Calculated properties

formula & symmetry & system & functional & volume [A^3/atom] & measured \\
\hline
RhMg$_2$ & #15 & - & GGA-PBEsol & 16.2 & - \\
In$_2$AlGaSb$_4$ & #8 & - & AM05 & 32.3 & - \\
AlN & #160 & - & PET-OMAD-S (machine-learned potential) & 10.5 & AlN (P63mc): volume = 10.43 Å³/atom (diffraction) \\
SrKCO$_3$F & #187 & - & r²SCAN & 16.1 & volume = 16.07 Å³/atom (293 K, diffraction) \\
SnPdTi$_6$ & #200 & - & SCAN+rVV10 & 16.6 & - \\
GaAl3As3Sb & Cm & -0.5% biaxial strain in the (100) plane & GGA-PBEsol & 24.0 & - \\
TlInS & Cmcm & - & PET-OMAD-S (machine-learned potential) & 26.7 & - \\
Al$_2$GaPAs$_2$ & #156 & -1.2% isotropic strain within the (0001) plane & PBEsol+D3 & 21.4 & - \\
Al$_2$GaScN$_4$ & #156 & pressurized to 1.5 GPa & r²SCAN & 11.6 & - \\
BiTlSe$_2$ & #160 & - & r²SCAN & 30.5 & - \\
Sn$_2$AuPd$_2$ & #156 & pressurized to 3 GPa & GGA-PBEsol & 18.7 & - \\
pyrite-type MgO$_2$ & - & -1% isotropic strain within the (001) plane & MACE-MPA-0 (machine-learned potential) & 9.8 & - \\
RuTa$_5$ & #123 & - & r²SCAN & 17.2 & - \\
Cu$_2$Ni & #139 & under uniaxial strain of -2.4% in the [110] direction & HSE & 11.3 & - \\
Mg2Sc6N & Fm-3m & - & r²SCAN & 21.2 & - \\
Ga$_2$In$_2$As$_3$Sb & #156 & under uniaxial strain of -0.8% in the [1$\bar{1}$00] direction & r²SCAN+D3(BJ)+SOC & 26.6 & - \\
RuYP & #189 & - & GGA-PBEsol & 16.5 & - \\
C5N4 & R3c & at 1 GPa & HSE06+D3 & 13.6 & - \\
Ga2SeS & R3m & - & HSE06+D3(BJ) & 22.2 & - \\
ordered K$_{0.5}$Rb$_{0.5}$F$_2$ & #65 & - & r²SCAN & 17.6 & - \\
AlTiC$_2$ & #187 & - & GGA-PBEsol & 11.6 & - \\
Pt$_6$ZrSi$_4$ & #187 & - & AM05 & 15.0 & - \\
BeCdGe2P4 & I-4 & - & MS0 & 19.8 & - \\
FeAl2 & Fmmm & - & HISS & 15.6 & - \\